First-principles data

InAlTeO₆ [R3] was studied in HSE, where its theoretical minimum direct energy gap equals 4.00 eV, its mass density equals 5.70 g/cm³ and its energy relative to the most stable decomposition products equals 72 meV/atom. GaZrF₇ [Cmme] was studied in HSE, where its theoretical minimum direct energy gap equals 7.87 eV. Within r²SCAN, BaSn4O2(BO3)2 [P-1] is found to have a theoretical minimum direct energy gap of 2.49 eV. MgSO₄·H₂O [C2/c] was studied in HSE, where its theoretical minimum direct energy gap equals 7.77 eV. Within HSE, NbO2F [P21] is found to have a theoretical minimum direct energy gap of 3.83 eV. Measurements on NbO2F (ReO3 type, Pm-3m) find an optical gap of 3.1 eV (diffuse reflectance). Within r²SCAN, Ac2Th2O6Te [I4/mmm] is found to have a theoretical minimum direct energy gap of 2.67 eV. Ga₈P₆Se₂S [C222₁] was studied in HSE, where its theoretical minimum direct energy gap equals 2.44 eV, its mass density equals 4.22 g/cm³ and its energy relative to the most stable decomposition products equals 6 meV/atom. Within HSE, KSr₃SnSb [Pmc2₁] is found to have a theoretical minimum direct energy gap of 0.44 eV. Within HSE, CsPdTlAs₂ [Cmcm] is found to have a theoretical minimum direct energy gap of 1.03 eV. Within HSE, BiI₂Br [Immm] is found to have a theoretical minimum direct energy gap of 1.71 eV. Pb₂SnF₆ [P2₁/c] was studied in HSE, where its theoretical minimum direct energy gap equals 4.56 eV and its theoretical E_g (with SOC) equals 4.34 eV. Within GGA-PBEsol, TlPaO4 [P4/nbm] is found to have a theoretical minimum direct energy gap of 1.93 eV. Within r²SCAN, BeSc₂S₄ [P3̄m1] is found to have a theoretical minimum direct energy gap of 1.71 eV. Within HSE, CdSnF₆ [R3̄] is found to have a theoretical minimum direct energy gap of 6.25 eV. Within HSE, YCr₂Ga [Fm3̄m] is found to have a theoretical minimum direct energy gap of 1.68 eV. Within r²SCAN, K₂HgO₂ [I4/mmm] is found to have a theoretical minimum direct energy gap of 2.70 eV. Within HSE, orthorhombic praseodymium gallate (remark: 4f levels left out) is found to have a theoretical minimum direct energy gap of 5.57 eV. Within HSE, Na₂(NO₂)(NO₃) [C2] is found to have a theoretical minimum direct energy gap of 4.69 eV. lithium hexafluoroantimonate [R3̄] was studied in HSE, where its theoretical minimum direct energy gap equals 7.76 eV. CaHgO₂ [R3̄m] was studied in HSE, where its theoretical minimum direct energy gap equals 4.21 eV. potassium metaborate [R3̄c] was studied in r²SCAN, where its theoretical minimum direct energy gap equals 4.81 eV. Within HSE, LiHgO [C2/m] is found to have a theoretical minimum direct energy gap of 2.12 eV. Within r²SCAN, PbBiO₂Cl [P4/mmm] is found to have a theoretical minimum direct energy gap of 1.57 eV. In the lab, PbBiO2Cl (alloy, I4/mmm) shows a band gap of 2.55 eV (optical absorption edge). Within HSE, chalcopyrite zinc tin phosphide is found to have a theoretical minimum direct energy gap of 1.74 eV. In experiments on ZnSnP2 (I-42d), the band gap is 1.66 eV (298 K, direct). KMgBr₃ [Cmcm] was studied in HSE, where its theoretical minimum direct energy gap equals 4.88 eV. Within HSE, double perovskite Cs2BiInBr6 [Fm-3m] is found to have a theoretical minimum direct energy gap of 0.72 eV. LuAuS₂ [R3̄m] was studied in r2SCAN+rVV10, where its theoretical minimum direct energy gap equals 2.76 eV. Within HSE, RbAc₂CuTeS₃ [Cmcm] is found to have a theoretical minimum direct energy gap of 2.57 eV. Within HSE, zabuyelite (lithium carbonate) is found to have a theoretical minimum direct energy gap of 7.33 eV. In experiments on it, the optical gap is 7.5 eV (roughly, between 7.1 and 7.6 eV by the onset's assumed shape, at 295 K, by reflection electron energy loss spectroscopy). Y₂MgCBr₄ [P3̄m1] was studied in HSE, where its theoretical minimum direct energy gap equals 1.71 eV. Within r2SCAN+D4, hydrogen chloride [P4/nmm] is found to have a theoretical minimum direct energy gap of 5.99 eV. rhombohedral neodymium oxyfluoride was studied in HSE (remark: 4f levels left out), where its theoretical minimum direct energy gap equals 6.07 eV.